Calculated properties

formula; symmetry; case; method; remark; result; expt.
ordered Cd₀.₅Hg₀.₅C₂N₂Se₁.₅S₀.₅; P1, #1; -; GW (G₀W₀@HSE06); -; computed minimum vertical band gap 4.724 eV; -
ordered In₀.₇₅Ga₀.₂₅Se; R3m, #160; [11-20] axis strained uniaxially by -1.6%; HSE06+D3(BJ); -; "computed minimum vertical band gap 1.226 eV; strain energy per atom 1.537 meV/atom; tension-positive uniaxial stress -1.156 GPa"; -
VK₃Se₄; I-43m, #217; at the lattice parameters of Tl₃VSe₄; HSE06; -; computed minimum vertical band gap 1.994 eV; -
hexagonal WSi₂; P6₂22, #180; under biaxial strain of +1% in the (10-10) plane; LMBJ; doubtful: the gap is so narrow that the bands may be crossed or inverted; computed minimum vertical band gap 0.630 eV; -
TiSi₂C₃; P3m1, #156; -; evGW0@r2SCAN; -; computed minimum vertical band gap 2.000 eV; -
Mn₂Sr₂OTe₂F₂; I4/mmm, #139; -; HISS; -; "computed minimum vertical band gap 3.248 eV; maximum site-projected spin moment 4.324 μ_B"; -
LiO; P42/mnm; -3% biaxial strain in the (001) plane; HSE06; -; computed minimum vertical band gap 5.911 eV; unstrained LiO (P63/mmc): optical gap 3.0 eV (powder, 295 K, UV/Vis diffuse reflectance)
Al₅InN₆; P31m, #157; at the lattice parameters of GaAl₅N₆; LAK; -; computed minimum vertical band gap 4.418 eV; -
Al₃P₂Sb; I-4m2, #119; (001) plane strained biaxially by +2%, remaining dimensions unchanged; PBEsol; -; computed minimum vertical band gap 1.095 eV; -
Ga₂AlLaO₆; R-3, #148; -; PBEsol; -; computed minimum vertical band gap 3.948 eV; -
RbHS; Cmc21; at 3 GPa; LDA; -; computed minimum vertical band gap 3.683 eV; -
ordered InSe₀.₂₅S₀.₇₅; Cm, #8; (100) plane strained biaxially by +1%, remaining dimensions unchanged; r2SCAN+D3(BJ); -; computed minimum vertical band gap 0.932 eV; -